DFT results

We ran PET-OMAD-S (machine-learned potential) on a neutral Pd_i center in PdTe (space group R3m) (30-atom cell, Te-rich) and found that its defect formation energy is 0.67 eV.
We ran SOGGA on Ga5Mg6N (space group R-3c) and found that its density of states within about 0.4 eV of the Fermi level is 0.279 states/eV per atom.
When the (110) surface of AuAlS2 (space group P2/c) (6.3 Å film) is calculated with HSE06, the computed smallest direct gap is 3.517 eV.
We ran r²SCAN+rVV10 on the (010) surface of TiV4Cr (space group C2/m) (8.3 Å film) and found that its density of states within about 0.2 eV of the Fermi level is 1.238 states/eV per atom.
We ran r²SCAN on a Te_S center (site 2 of 2) in ordered Cd0.5Hg0.5S (space group Pmc2_1) (1 in 16) and found that its computed widest gap near the Fermi level is 0.622 eV and its computed gap between filled and empty levels is 0.622 eV.
We ran LDA on a Ga5ZnAg6(010) slab (space group C2/m) (4.4 Å film) and found that its work function is 4.73 eV.
When a Fe3Si(0001) slab (space group P6_3/mmc) (6.1 Å film) is calculated with HSEsol, the computed band gap is 0.00 eV. Measurements on bulk Fe3Si (Fm-3m) find a band gap of 0 eV (metallic, no gap).
We ran PET-OMat-S (machine-learned potential) on tolovkite (IrSbS) (space group P2_13) and found that its volume is 18.9 Å³/atom. Experimentally, IrSbS (Pca21) has a volume of 18.23 Å³/atom (diffraction).
We ran BLYP on an Au_Ga center (site 1 of 2) in α′-Ga2S3 (space group Cc) (1 in 24) (remark: doubtful: it includes the strain energy of another functional's geometry) and found that its substitution energy is 3.00 eV.
We ran HSE06 on an ordered Mg0.25Hg0.25Zn0.5S(11-20) slab (space group R3m) (7.8 Å film) and found that its surface energy is 0.35 J/m2.
We ran r²SCAN+D4 on a neutral V_Sb center (site 2 of 6) in ordered In0.25Ga0.25Al0.5Sb (space group Amm2) (32-atom cell) and found that its computed gap between filled and empty levels is 0.000 eV.
We ran LDA on a Cu_Pt center (next to 3 Al and 5 Ru) in Al4NiPt4Ru3 (space group Cm) (1 in 12) and found that its density of states within about 0.4 eV of the Fermi level is 0.720 states/eV per atom.
When Zr2Nb2WC5 (space group Cm) is calculated with vdW-DF3-opt1, the density of states within about 0.4 eV of the Fermi level is 0.314 states/eV per atom.
We ran HSE06 on a BiKSe2(11-20) slab (space group R3m) (8.4 Å film) and found that its mean distance to the nearest neighbour is 2.816 Å, its distance between the film's outermost nuclei is 6.824 Å and its shortest distance between two atoms is 2.663 Å.
When Zr2RuOsFe2Sn2 (space group P-42m) is calculated with PET-OMat-S (machine-learned potential), the bulk modulus is 173 GPa.
We ran vdW-DF-cx on Sn4Pb11TlS8Se8 (space group P-1) and found that its computed gap between filled and empty levels is 0.000 eV.